First-principles data

At the DFT (PBE) level, CuAl intermetallic [Pm-3m, cubic] (constrained to the CuIn lattice) shows a near-Fermi-level density of states (DOS, window half-width ≈ 0.2 eV) of 0.482 states/eV per atom and a mean carrier speed at the Fermi energy of 9.499 10⁵ m/s.
According to DFT (PBEsol), ordered Ta0.5Nb0.5WCN [Pmm2, orthorhombic] (biaxial ε_∥ = +1.5%, (001) plane) has a near-Fermi-level density of states (DOS, window half-width ≈ 0.2 eV) of 0.117 states/eV per atom, a total energy per atom referenced to zero strain of 11.79 meV per atom and a mean in-plane stress (negative in compression) of 11.99 GPa.
At the DFT (PBE) level, ordered Sn0.5Ge0.5 [F-43m, cubic] shows a near-Fermi-level density of states (DOS, window half-width ≈ 0.2 eV) of 0.059 states/eV per atom and a total-energy difference E − E_Imm2 of -33.82 meV per atom.
According to vdW-DF-cx, AlCuNBr [R3m, rhombohedral] has a near-Fermi-level density of states (DOS, window half-width ≈ 0.2 eV) of 0.393 states/eV per atom and a mean carrier speed at the Fermi energy of 3.218 10⁵ m/s.
According to DFT (PBE), L10 FeNi [P4/mmm, tetragonal] has a near-Fermi-level density of states (DOS, window half-width ≈ 0.2 eV) of 0.636 states/eV per atom, a mean carrier speed at the Fermi energy of 4.843 10⁵ m/s, a spin polarization near the Fermi level of -51.57 % and a max. atomic spin moment m_s of 2.834 Bohr magnetons. Measurements on Fe0.5Ni0.5 (alloy, Fm-3m) find an ordered moment of 2.6 μB (for Fe, neutron diffraction and magnetometry).
At the r2SCAN meta-GGA level, Si2C3 [R3m, rhombohedral] (at p = 9 GPa) shows a near-Fermi-level density of states (DOS, window half-width ≈ 0.2 eV) of 0.049 states/eV per atom.
According to revPBE, delta-TiN (+3% uniaxial strain parallel to [001]) has a near-Fermi-level density of states (DOS, window half-width ≈ 0.2 eV) of 0.419 states/eV per atom and a mean carrier speed at the Fermi energy of 7.059 10⁵ m/s.
At the DFT (PBEsol) level, ZrN [F-43m] shows a near-Fermi-level density of states (DOS, window half-width ≈ 0.2 eV) of 0.354 states/eV per atom and a mean carrier speed at the Fermi energy of 6.608 10⁵ m/s.
At the LAK level, the hafnium tantalum niobium nitride HfTaNb2N4 [P3m1, trigonal] shows a near-Fermi-level density of states (DOS, window half-width ≈ 0.2 eV) of 0.241 states/eV per atom.
According to rev-vdW-DF2, ordered Si1.5Sn0.5C [P3m1, trigonal] (at p = 6 GPa) has a near-Fermi-level density of states (DOS, window half-width ≈ 0.2 eV) of 0.279 states/eV per atom.
At the revTPSS level, WMo6 intermetallic [R-3, rhombohedral] (biaxial ε_∥ = -3%, (0001) plane) shows a near-Fermi-level density of states (DOS, window half-width ≈ 0.2 eV) of 0.582 states/eV per atom.
At the AM05 level, WC-type NbN [P-6m2, hexagonal] (at p = 9 GPa) shows a near-Fermi-level density of states (DOS, window half-width ≈ 0.2 eV) of 0.119 states/eV per atom, an unscreened plasma energy averaged over polarisation directions of 1.765 eV, a ρ_0λ averaged over transport directions of 53.05 10⁻¹⁶ Ω m², a ρλ perpendicular to the c-axis of 48.36 10⁻¹⁶ Ω m² and a ρ_0λ along c of 65.84 10⁻¹⁶ Ω m². When NbN (Fm-3m) is measured, the plasma energy is 7.17 eV (film, 295 K, Drude-Lorentz fit to published optical spectra).
According to DFT-LDA, CoAl2 intermetallic [P-3m1, trigonal] has a near-Fermi-level density of states (DOS, window half-width ≈ 0.2 eV) of 0.644 states/eV per atom, a mean carrier speed at the Fermi energy of 4.377 10⁵ m/s, a spin polarization near the Fermi level of -4.77 % and a max. atomic spin moment m_s of 0.464 Bohr magnetons.
At the r2SCAN meta-GGA level, Pt [Fm-3m] shows a near-Fermi-level density of states (DOS, window half-width ≈ 0.2 eV) of 1.774 states/eV per atom, a mean carrier speed at the Fermi energy of 4.186 10⁵ m/s, a G_VRH of 55.33 GPa, a polycrystalline Young's modulus (Hill) of 155.2 GPa, an elastic tensor component C11 of 320.9 GPa and an elastic tensor component C12 of 237.0 GPa. In the lab, it shows a shear modulus of 59.7 GPa, a Young's modulus of 170 GPa (fcc, 293 K), a C11 of 346.7 GPa (single crystal, 300 K) and a C12 of 250.7 GPa (single crystal, 300 K).
According to DFT (PBE), full-Heusler Ni2MnGe (+1.5% uniaxial strain parallel to [001]) has a near-Fermi-level density of states (DOS, window half-width ≈ 0.2 eV) of 0.669 states/eV per atom, a mean carrier speed at the Fermi energy of 3.984 10⁵ m/s, a spin polarization near the Fermi level of -25.68 % and a max. atomic spin moment m_s of 3.267 Bohr magnetons.
According to DFT (PBE), the hafnium tungsten niobium nitride HfWNb2N4 [P2/m, monoclinic] has a near-Fermi-level density of states (DOS, window half-width ≈ 0.2 eV) of 0.454 states/eV per atom.